Task: estimate the PBEsol result for pyrite IrO2 (+2% biaxial strain in the (111) plane) (remark: without LO-TO splitting).
Answer: ω_max(Γ) 684 cm-1
In the lab, unstrained IrO2 (rutile, P42/mnm) shows a highest zone-centre phonon of 752 cm⁻¹ (A1g, highest of Raman-active modes only, Raman scattering).

Task: estimate the PBEsol0 result for TiZrPb2O6 (Pmm2).
Answer: calculated E_g 4.36 eV

Q: What does r2SCAN give for K2CaFeF7 (Imma)?
A: The magnetization M is 0.46 μ_B/atom.

Task: estimate the SevenNet-0 (machine-learned potential) result for ScNbO4 (Cmmm).
Answer: bulk modulus 178 GPa

Task: estimate the PBE result for Sn2CuAu (Pnnm) (+1% uniaxial strain along [010]).
Answer: mean density of states in a window of roughly ±0.2 eV centred on E_F 0.340 states/eV per atom, strain-induced change in total energy 0.251 meV/atom and axial stress under uniaxial loading (tensile positive) 0.403 GPa

Task: estimate the r2SCAN result for rhombohedral LaGaO3 (R-3c) (+1.2% biaxial strain in the (0001) plane).
Answer: mean atomic volume 12.0 A^3/atom
In the lab, unstrained LaGaO3 (R-3c) shows a volume of 11.91 Å³/atom (diffraction).

Q: What does PET-MAD-S 1.6 (machine-learned potential) give for AuHfGe (I4/mmm) (remark: without LO-TO splitting)?
A: The ω_max(Γ) is 217 cm-1.

Task: estimate the PBEsol+D3(BJ) result for Zn3Mg2O5 (Cm) (+3% shear strain between [010] and [001]).
Answer: effective mass of electrons 0.24 m_0

Task: estimate the MACE-MPA-0 (machine-learned potential) result for BeZnSeTe (R3m).
Answer: enthalpy of formation -0.58 eV/atom

Q: What does revPBE give for Sn2In5Ag3Au2 (Cm) (remark: doubtful: it includes the strain energy of another functional's geometry)?
A: The enthalpy of formation is 0.04 eV/atom.

Task: estimate the rSCAN result for FeIr3Ni2Si3 (P3m1).
Answer: mean density of states in a window of roughly ±0.2 eV centred on E_F 0.478 states/eV per atom, spin polarization near E_F -14.57 % and maximum atom-resolved spin moment 2.453 μ_B

Task: estimate the vdW-DF-cx result for SnMo3Te8 (Pm).
Answer: mean density of states in a window of roughly ±0.4 eV centred on E_F 0.530 states/eV per atom

Q: What does PBEsol give for a two-dimensional crystal of Bi2PbSe4 (+3% uniaxial strain in its plane, at right angles to a shortest lattice vector, other dimensions held)?
A: The E_vac − E_CBM is 5.30 eV.

Task: estimate the PBEsol result for Sc3Ge2Cl (P-3m1).
Answer: mean atomic volume 20.2 A^3/atom

Task: estimate the mBJ result for Al3Ga2InN6 (P3m1) (-3% uniaxial strain along [0001]).
Answer: calculated E_g^dir 2.385 eV

Q: What does PBE give for NbGaC2 (P6_3mc) (remark: doubtful: the gap is so narrow that the bands may be inverted)?
A: The effective mass of electrons is 0.34 m_0.